DFT results

Task: estimate the DFT (r2SCAN) result for MgZnCo2F10 (#5).
Answer: V/N 12.0 Å^3/atom

Q: What does MACE-MPA-0 (machine-learned potential) give for MnSe (manganese(II) selenide) (#166) (+1% equibiaxial strain in (0001))?
A: The V/N is 20.3 Å^3/atom.
Experiment gives unstrained MnSe (P63mc) a volume of 24.70 Å³/atom (diffraction).

Task: estimate the DFT (LDA) result for TaNb5P6 (#44).
Answer: electronic density of states near the Fermi level (within about 0.4 eV) 0.268 states/eV per atom

Q: What does DFT-PBEsol give for VRu2NiSi4 (#6) (at the lattice parameters of HfRu2NiSi4)?
A: The spin polarisation near the Fermi level is 29.11 % and the maximum local spin moment is 0.848 Bohr magnetons.

Task: estimate the DFT-PBE result for YTlO3 (R32).
Answer: B_0 123 GPa

Q: What does PET-MAD-S 1.6 (machine-learned potential) give for WIrO6 (#123)?
A: The softest optical mode frequency at q = 0 (negative if unstable) is -112.5 cm-1.

Task: estimate the DFT-PBEsol result for ZrGe3O8 (#21) (-3% equibiaxial strain in (100)) (remark: doubtful).
Answer: hole eff. mass (directional harmonic avg.) 2.215 m_e

Q: What does PW91 give for B1 gadolinium mononitride (-4.5% equibiaxial strain in (001))?
A: The total magnetic moment per atom is 3.50 μB per atom.
Experimentally, unstrained GdN (Fm-3m) has a saturation moment per atom of 3.3 μB (0 K).

Task: estimate the EAM (force field) result for α-iron (+1.5% equibiaxial strain in (001)).
Answer: V/N 11.9 Å^3/atom
As measured, unstrained Fe (Im-3m) has a volume of 11.76 Å³/atom (298 K, diffraction).

Task: estimate the DFT (LDA) result for a free-standing 2D crystal of ordered MnSe0.75Te0.25.
Answer: electronic density of states near the Fermi level (within about 0.2 eV) 0.604 states/eV per atom, spin polarisation near the Fermi level 27.27 % and maximum local spin moment 1.408 Bohr magnetons

Q: What does MACE-MPA-0 (machine-learned potential) give for PtPd2NiSi4 (#6)?
A: The V/N is 14.2 Å^3/atom.

Q: What does EAM (force field) give for Fe4Co3Pd (#123) (remark: doubtful: it relaxed to a cell whose proportions differ from the given one's by over 8%)?
A: The softest optical mode frequency at q = 0 (negative if unstable) is 82.27 cm-1.